Computed values

- MgCl2, sheet: r2SCAN+rVV10 theoretical minimum vertical band gap 7.027 eV
- Na7LiB4O10 [P1, No. 1]: PBE first-shell Li bond distance (max.) 2.274 Å
- W2MoS3Se3, sheet, uniaxial strain of +2.4% in the sheet plane, transverse to the shortest primitive vector: PBEsol theoretical band gap 1.6 eV
- A15 Ta3Ge [Pm-3n]: optB88-vdW bulk elastic modulus 183 GPa
- wurtzite GaN [P63mc], at 6 GPa: PBE wavenumber of the lowest-lying optical phonon at the Brillouin zone centre (negative if imaginary) 135.9 cm-1, ⟨ε_∞⟩ 5.779, n_∞ (orientational average) 2.404; vs lab value: GaN (P63mc) at ambient pressure: electronic permittivity 5.35; GaN (wurtzite, P63mc) at ambient pressure: refractive index 2.6 (at 360 nm, near band-gap wavelength)
- Sn4Ge2Se3Te3 [P2/m], at 8 GPa: rVV10 cell volume per atom 26 Å^3/atom
- L10 FePt [P4/mmm, No. 123], pressure: 5 GPa: MEAM (force field) cell volume per atom 13 Å^3/atom; vs lab value: FePt (P4/mmm) at ambient pressure: volume 13.70 Å³/atom (diffraction)
- Na2PtCrF7 [Cc, No. 9]: PBE+U lattice constant a 13.03 Å, b lattice parameter 7.817 Å, c-axis lattice parameter 7.442 Å, β angle of the conventional unit cell 124.8 °
- rutile NbO2 [P42/mnm, No. 136]: PBE ΔE_f -2.5 eV per atom; vs lab value: formation enthalpy -797 kJ/mol (rutile type)
- cubic GeTiO3: PBEsol ΔE_f -2.1 eV per atom
- Al6TeSe3S2, sheet, cell parameters taken from Ga6TeSe3S2: PBEsol theoretical band gap 1.9 eV
- TlPO3 [P-421c, No. 114], [001] axis strained uniaxially by +1%: PBEsol cell volume per atom 16 Å^3/atom
- GaAl5N6 [P31m, No. 157]: RPBE+D3 effective mass of electrons 0.28 m₀
- TiSn3S4Te4 [C2/m, No. 12], applied [100]–[010] shear of +5.4%: LDA mean density of states in a window of roughly ±0.4 eV centred on E_F 0.454 states/eV per atom
- ordered W0.5Mo0.5S2, sheet, uniaxial strain of +1% in the sheet plane, transverse to the shortest primitive vector: MS2 ionisation energy 6.0 eV
- ordered Ta0.5Nb0.5Co3 [P4/mmm, No. 123]: PBEsol lattice constant a 5.082 Å, c-axis lattice parameter 3.595 Å, ρ 11.22 g/cc, average nearest-neighbor distance ⟨d_NN⟩ 2.538 Å, distance from niobium to the closest atom in its first coordination shell 2.538 Å, first-shell Nb bond distance (max.) 2.541 Å
- Bi5SbSe2Te7 [P3m1, No. 156], ε_biax = +0.5% in the (0001) plane: r2SCAN+D3(BJ) lattice constant a 4.339 Å, c-axis lattice parameter 30.64 Å, ρ 7.371 g/cc, average nearest-neighbor distance ⟨d_NN⟩ 3.048 Å, distance from selenium to the closest atom in its first coordination shell 2.897 Å, first-shell Se bond distance (max.) 3.111 Å
- LiSb3O8 [P21/c, No. 14], pressure: 3 GPa: r2SCANh theoretical minimum vertical band gap 2.744 eV
- Ti2NbVN4 [C2/m, No. 12], (100) biaxial strain, ε_∥ = +1.6%, ε_⊥ = 0: PBEsol mean density of states in a window of roughly ±0.2 eV centred on E_F 0.492 states/eV per atom, strain energy per atom 10.06 meV atom⁻¹, average in-plane stress (tensile positive) 10.46 GPa
- rock-salt ScN [Fm-3m]: r2SCAN (remark: without LO-TO splitting) highest phonon wavenumber at q = 0 (without LO–TO splitting) 301 cm-1; vs lab value: ScN (Fm-3m): highest zone-centre phonon 340.7 cm⁻¹ (film, spectroscopic ellipsometry)
- Sc2AlBiO6 [R3]: MACE-MPA-0 (machine-learned potential) wavenumber of the lowest-lying optical phonon at the Brillouin zone centre (negative if imaginary) 108.2 cm-1
- Ge4NF4Cl, sheet: LDA (remark: doubtful) ionisation energy 5.5 eV
- ordered CoGa0.5Al0.5 [P4/mmm, No. 123], (110) biaxial strain, ε_∥ = +2%, ε_⊥ = 0: PBE average nearest-neighbor distance ⟨d_NN⟩ 2.504 Å, distance from cobalt to the closest atom in its first coordination shell 2.502 Å, first-shell Co bond distance (max.) 2.542 Å
- LiInTe2 [R3m], +2% biaxial strain in the (0001) plane: PET-OMat-S+D3(BJ) (machine-learned potential) cell volume per atom 32 Å^3/atom
- MgCu2 [I4/mmm, No. 139]: PET-OMat-S (machine-learned potential) ΔE_f -0.1 eV per atom; vs lab value: MgCu2 (cubic, Fd-3m): formation enthalpy -35.1 kJ/mol (298 K)
- ordered Cd0.5Zn0.5Se [P-4m2, No. 115]: PBEsol cell volume per atom 25 Å^3/atom
- NbWS3Se [P3m1, No. 156], ε_biax = -1% in the (0001) plane: optB88-vdW mean density of states in a window of roughly ±0.2 eV centred on E_F 0.458 states/eV per atom
- HfVN2 [Ama2, No. 40]: PBE mean density of states in a window of roughly ±0.4 eV centred on E_F 0.511 states/eV per atom, spin polarisation near the Fermi level 1.57 %, maximum local spin moment 0.457 μB, energy relative to the ordered P-6m2 structure -55.91 meV atom⁻¹
- B2NAs [P-6m2, No. 187]: LDA ΔE_f 0.6 eV per atom
- SnC8Si [P1], P1 order with 60% unlike pairs: PET-OMat-S (machine-learned potential) cell volume per atom 8 Å^3/atom
- La2BiAlO6 [P4/mmm, No. 123]: PBE wavenumber of the lowest-lying optical phonon at the Brillouin zone centre (negative if imaginary) -257.5 cm-1
- PdReS2Se2 [P3m1, No. 156]: rev-vdW-DF2 lattice constant a 3.496 Å, c-axis lattice parameter 11.22 Å, ρ 7.199 g/cc, average nearest-neighbor distance ⟨d_NN⟩ 2.443 Å